First-principles data

Ti3AlC [Pm-3m, #221], (001)-plane biaxial strain: -0.75%
functional: PET-OMAD-S (machine-learned potential)
atomic volume: 14.0 Å3/atom

TlMgBi [P4/nmm, #129]
functional: r²SCAN
atomic volume: 31.2 Å3/atom

D022 NbGa3
functional: WC
atomic volume: 15.5 Å3/atom
experiment: volume = 15.65 Å³/atom (293 K, diffraction)

Mg3ZnO4 [P4/mmm, #123], (001)-plane biaxial strain: -0.8%
functional: GGA-PBEsol
atomic volume: 9.4 Å3/atom

diamond (C), under 8 GPa
functional: SCC-DFTB (tight binding)
atomic volume: 5.5 Å3/atom
experiment: C (Fd-3m) at ambient pressure: volume = 5.67 Å³/atom (diffraction)

KMgSb [P4/nmm]
functional: LDA
atomic volume: 29.4 Å3/atom
experiment: volume = 31.65 Å³/atom (diffraction)

galena (PbS)
functional: LDA
atomic volume: 24.9 Å3/atom
experiment: volume = 26.15 Å³/atom (diffraction)

Ga2SbP [P-4m2, #115]
functional: PET-OMAD-S (machine-learned potential)
atomic volume: 24.0 Å3/atom

2H-SnS2, (0001)-plane biaxial strain: -1%
functional: PBE+D3
atomic volume: 23.1 Å3/atom

ZnCu2Ge [Fm-3m, #225]
functional: AM05
atomic volume: 13.2 Å3/atom

Rb [Im-3m], at 1.5 GPa
functional: AM05
atomic volume: 66.5 Å3/atom
experiment: Rb (Im-3m) at ambient pressure: volume = 88.56 Å³/atom (90 K, diffraction)

CuAl3 [R-3m, #166]
functional: PET-OMAD-S (machine-learned potential)
atomic volume: 14.7 Å3/atom